DFT results

SnSb3 (R-3m, no. 166), Si replacing Sb, site fraction 1/24 by HSE06 → substitution energy E_sub 0.91 eV
KBH4 (P42/nmc, no. 137), Zn replacing B, site fraction 1/8 by r2SCAN+D3(BJ) → total spin moment per cell 1 μB, largest local magnetic moment (spin contribution) 0.123 μB
ZrSnS4 (Pmn21, no. 31) by LDA → calculated bandgap 0.00 eV
Rh5Al, (101)-cut slab, ~11 Å thick ({331} of the parent cubic lattice) by HSEsol → density of states N(E) averaged over approximately EF ± 0.2 eV 0.756 states/eV per atom
Pr2O2Te(100) (I4/mmm, no. 139), 4.0 Å thin film by PBEsol → WF 3.08 eV
FeNi2O4 (Fd-3m, no. 227) by r2SCAN → spin polarization ratio near the Fermi energy 98.34 %, largest local magnetic moment (spin contribution) 3.939 μB
Ca4Zn4As3PH4 (Cm) by GW (G0W0 from PBEsol) → calculated bandgap 1.66 eV
Mg2La3Ag (P4/mmm), (101) surface, 11.0 Å film by HSE06 → calculated bandgap 0.00 eV
TaAs2 (C2/m), neutral O interstitial, 36-atom cell, As-rich by r2SCAN+D3(BJ)-ATM → defect formation enthalpy ΔHf -0.91 eV
GeSiC(110) (I41md, no. 109), 4.7 Å thin film by mBEEF (remark: doubtful: it includes the strain energy of another functional's geometry) → surface energy 1.03 J/m^2
Al3NP2 (P3m1, no. 156) by PBEsol → calculated HOMO-LUMO gap 0.063 eV
MoOBr4 (I4, no. 79), neutral vacancy on the O sublattice, supercell of 30 atoms by HSE06 → calculated maximum bandgap in the neighbourhood of the Fermi energy 0.573 eV, calculated HOMO-LUMO gap 0.293 eV, total spin moment per cell 2 μB, largest local magnetic moment (spin contribution) 0.828 μB
Y3IrNi2Al3 (P-62m), (10-10) surface, 18.1 Å film by r2SCAN-L → WF 3.03 eV
Ag2ZnAlTe4 (I-4, no. 82), In replacing Al, site fraction 1/4 by HSE06 → density of states N(E) averaged over approximately EF ± 0.4 eV 0.472 states/eV per atom
La8As3Se5 (R-3m), neutral La vacancy (next to 2 As and 4 Se), 32-atom cell by r2SCAN → density of states N(E) averaged over approximately EF ± 0.4 eV 0.411 states/eV per atom
NiCu5Al4 (P3m1), Sn substituting for Al (site 1 of 4), 25% Sn by r2SCAN → spin polarization ratio near the Fermi energy -26.46 %
Hf4GaAsN2(11-20) (P-6m2, no. 187), 4.9 Å thin film by r2SCAN → density of states N(E) averaged over approximately EF ± 0.2 eV 0.482 states/eV per atom
Ga4PAs3 (Cm), C substituting for As (site 6 of 6), 1 in 12 by BEEF-vdW → calculated maximum bandgap in the neighbourhood of the Fermi energy 0.674 eV, calculated HOMO-LUMO gap 0.000 eV; vs experimental value: Ga4PAs3 (alloy, F-43m): band gap = 1.72 eV (film, photoluminescence)
Cd2HgO3 (Imm2, no. 44) by LDA (remark: without LO-TO splitting) → top zone-centre optical mode 462 cm⁻¹
HfCu2Al (P63/mmc, no. 194), neutral Al-on-Hf antisite, 32-atom supercell, referenced to the pure elements by r2SCAN+D3(BJ)-ATM → defect formation enthalpy ΔHf 1.42 eV
Al4PAsSb2 (Pmm2, no. 25), Se replacing P, site fraction 1/4 by vdW-DF3-opt1 → calculated maximum bandgap in the neighbourhood of the Fermi energy 0.584 eV, calculated HOMO-LUMO gap 0.000 eV
LuPb2SbO6 (C2/m), neutral O interstitial, 30-atom cell by HSE06 (remark: doubtful: the cell's symmetry or starting geometry may have kept it from a lower structure) → calculated maximum bandgap in the neighbourhood of the Fermi energy 1.528 eV, calculated HOMO-LUMO gap 1.157 eV, total spin moment per cell 2 μB, largest local magnetic moment (spin contribution) 1.199 μB
InAuZrTe3 (P-1, no. 2), Zn replacing In, site fraction 1/6 by HSE06 → calculated HOMO-LUMO gap 0.000 eV
MgPt7Ge2Bi2 (Fmmm), Sb substituting for Ge, 1 in 4 by SCAN (remark: doubtful: it includes the strain energy of another functional's geometry) → substitution energy E_sub -0.04 eV